Calculated properties

DFT-LDA run on Si₂CGe [P4̄m2, #115] finished: density of states within about 0.4 eV of the Fermi level = 0.182 states/eV per atom
DFT (PBEsol) run on perovskite KMgF3 [Pm-3m] finished: volume = 12.7 Å³/atom [lab value: volume = 12.67 Å³/atom (diffraction)]
PBE+D3(BJ) run on α-Ga₂O₃ [R3̄c, #167], Al(Ga), on 1 of 16 sublattice sites finished: calculated widest gap near the Fermi level = 2.527 eV, calculated gap between filled and empty levels = 2.527 eV [lab value: undoped Ga2O3 (α, corundum, R-3c): band gap = 5.1 eV]
DFT (PBE) run on Cu₃TaSeS₃ [R3m, #160] finished: volume = 21.9 Å³/atom
DFT (PBE) run on InGaAlBN4 [Pm] finished: mean distance from Al to its 4 nearest neighbours = 1.927 Å, mean distance from B to its 4 nearest neighbours = 1.689 Å
DFT (PBEsol) run on InGa4As5 [I-4] finished: lowest optical phonon at the zone centre (negative if imaginary) = 74.46 cm⁻¹
LAK run on Sc2BiSbSe4Te2 [Cm] (remark: doubtful) finished: electron effective mass = 0.68 m_e
DFT (PBEsol) run on V₂WC₃ [P6̄2c, #190] finished: formation energy = -0.17 eV/atom
DFT (PBE) run on Au, (311)-oriented slab, thickness of about 9 Å, with substitution of the outermost Au by Al finished: work function = 4.55 eV
SevenNet-0 (machine-learned potential) run on rutile GeO₂, Fᵢ×, supercell of 24 atoms, under oxygen-rich conditions finished: formation energy = 2.71 eV
DFT (PBE) run on RhGe(100) [Pnma, #62], 5.7 Å thick film (remark: doubtful) finished: density of states within about 0.2 eV of the Fermi level = 0.660 states/eV per atom
HSE06 hybrid DFT run on ordered Hf₀.₂₅Zr₀.₅Ti₀.₂₅O₂ [I4̄, #82] finished: calculated widest gap near the Fermi level = 5.099 eV, calculated gap between filled and empty levels = 5.099 eV